Calculated properties

Crystal, System, Method, Remark, Result, experiment
ordered W₀.₅Mo₀.₅O₃, nanosheet, LDA, doubtful, electron affinity (EA) 7.81 eV, -
cubic perovskite AlLaO₃, "(001) biaxial strain, ε = -2.25%", GW (G0W0@PBE), -, theoretical min. direct gap 4.518 eV, "unstrained AlLaO3 (rhombohedral perovskite, R-3c): band gap 5.5 eV (single crystal, 300 K, VUV optical absorption)"